First-principles data

- MnMo2S4 (C2/m): DFT (r2SCAN) formation energy -0.91 eV/atom
- MnIBr3 (P2/c): r2SCAN+U+rVV10 formation energy -0.61 eV/atom
- NaIn5S8 (R-3m), temperature: 300, grain: 50: r2SCAN+rVV10 lattice contribution to the c-axis thermal conductivity at 300 K from Boltzmann transport theory at the r2SCAN level 4.96 W/(m K), κ_lat of a polycrystal with 50 nm grains normalised to the single-crystal value (vdW-corrected r2SCAN, T = 300 K) 42.4 %
- A-site-ordered perovskite YCu₃Cr₄O₁₂: r2SCAN+U magnetization M 0.30 Bohr magnetons per atom
- Sr₂Sc₂O₅ (strontium scandium oxide) (Pbam): DFT (r2SCAN) bulk modulus B_0 105 GPa
- Sr₃Rh₂Sb₂ (strontium rhodium antimonide) (Pbcm): DFT (r2SCAN) shear modulus μ 32 GPa, Young modulus 82 GPa
- Cu₂BeSiTe₄ (I4̄): DD-r2SCANH with spin-orbit coupling theoretical electronic band gap 1.14 eV
- farringtonite-type Co3(PO4)2 (P21/c): Boltzmann equation in r2SCAN+U coherence fraction κ_C/κ_L at 300 K (r2SCAN+U, BTE) 8.82 %, r2SCAN+U average phonon linewidth-to-frequency ratio at 300 K 2.2 %
- AgZnMn₄Se₈ (silver zinc manganese selenide) (F4̄3m): DFT (r2SCAN) volumetric mass density 5.54 g cm⁻³, formation energy with respect to competing phases 17 meV/atom, E_coh per atom 3.36 eV/atom, total DOS at the Fermi energy 0.31 per eV per atom
- ThSb₂ (thorium antimonide) (P4/nmm): r2SCAN+rVV10 theoretical electronic band gap 0.00 eV
- SrAs₂O₆ (P3̄1m): ensemble Monte Carlo (on r2SCAN's valleys corrected by HSE06) electron v_d,max 1.83 10⁷ cm/s, electric field to reach 90% of the maximum electron drift velocity 540 kV/cm, longitudinal electron mobility (∥ E, Monte Carlo) 100 cm²/Vs, average electron energy at 20 kV/cm 0.042 eV, average electron velocity over the first 50 nm at 20 kV/cm 0.18 10⁷ cm/s, electron drift velocity at 20 kV/cm 0.191 10⁷ cm/s
- CsGaS₂-mC16: hybrid DFT (HSE06) theoretical electronic band gap 4.29 eV
- ZnGa₂O₄ (zinc gallium oxide) (Fd3̄m), temperature: 300: Boltzmann equation in PET-OMat, on a structure that the potential relaxed and DFT didn't orientationally averaged κ_ph at T = 300 K from the BTE with MLIP force constants 18.59 W/(m K), lattice thermal conductivity (LTC) along the highest-LTC direction, MLFF-based BTE, 300 K 18.59 W/(m K), lowest directional lattice thermal conductivity at 300 K from the Boltzmann transport equation with a machine-learning interatomic potential 18.59 W/(m K), MLIP-based Boltzmann-transport lattice thermal conductivity anisotropy (highest/lowest direction) at 300 K 1.00, average lattice thermal conductivity without isotope scattering at 300 K from the Boltzmann transport equation with a machine-learned interatomic potential 18.85 W/(m K), MLIP-BTE average phonon linewidth normalized by frequency at 300 K 1.70 %; vs expt.: thermal conductivity 19.46 W/(m K) (polycrystal, 295 K)
- InS (indium sulfide) (Fm3̄m): r2SCAN+rVV10 average volume per atom 22.0 Å^3/atom; vs expt.: InS (Pnnm): volume 23.29 Å³/atom (diffraction)
- wurtzite-stannite Cu2ZnGeS4 (Pmn21): AMSET without the carriers' screening of phonons (r2SCAN's bands fitted to HSE06's, with spin-orbit coupling) ratio of POP to total scattering rate for holes in the pristine crystal at T = 600 K 96 %, AMSET peak σS² along the most favorable axis divided by σS² along the least favorable axis at equal p-type doping and 600 K 1.5, (S²σ)_max for hole doping along the highest-PF axis (AMSET, T = 600 K) 14.4 μW/(cm K²), AMSET-predicted p-type electrical conductivity at a carrier density of 10¹⁹ cm⁻³ and T = 600 K 21 S/cm, hole mobility at p = 10¹⁹ cm⁻³ and 600 K (AMSET) 13 cm²/Vs
- Y₂AlGe₃ (yttrium aluminum germanide) (Pnma): r2SCAN, with independent particles imaginary refractive index k of the film at 365 nm 2.91, 365 nm refractive index (RI) of the film 2.95
- Cu2TeBr (P4mm): DFT (r2SCAN) magnetization M 0.00 Bohr magnetons per atom
- Pt-Cu-Al compound Pt₂CuAl (P4/mmm): DFT (r2SCAN) average volume per atom 13.7 Å^3/atom
- Al5As3Se3 (Pmm2): PBEsol, with HSE06's band energies acoustic phonon contribution to electron resistivity (to the nearest 5%) 10 %, electron transport lifetime τ_tr 41 fs, best-axis electron mobility from a full-matrix-element calculation 210 cm²/Vs, n-type Seebeck coefficient magnitude predicted by that model for 10¹⁸ carriers/cm³ 390 uV/K, conduction-band density-of-states mass from the HSE06 band structure 0.56 m_0, acoustic scattering fraction of the p-type resistivity ρ_ac/ρ (nearest 5%) 5 %
- Cd₃MnTe₄ (cadmium manganese telluride) (Pmm2): r2SCAN+rVV10 maximum longitudinal piezoelectric coefficient d_33 2.8 pC/N, e_33,max 0.10 C/m2, maximum e31,f 0.10 C/m2, hydrostatic piezoelectric coefficient d_h 0.1 pC/N, minimum principal piezoelectric strain coefficient for a field along the polar axis -2.3 pC/N, largest shear piezoelectric strain constant 5.0 pC/N
- Gd-Pd-Bi compound GdPdBi (F4̄3m): the free ion's multiplets 300 K effective moment of the f-block ion in the free-ion limit 7.9 Bohr magnetons
- Mg2CdZnS4 (Pmn21), (110) surface: DFT (r2SCAN) surface energy per unit area 0.54 J m-2
- InBi₂Te (indium bismuth telluride) (P4/mmm), (110) surface: r2SCAN+rVV10 surface energy per unit area 0.37 J m-2
- Pr3Sn5 (Cmcm), (001) surface: DFT (r2SCAN) surface energy per unit area 0.67 J m-2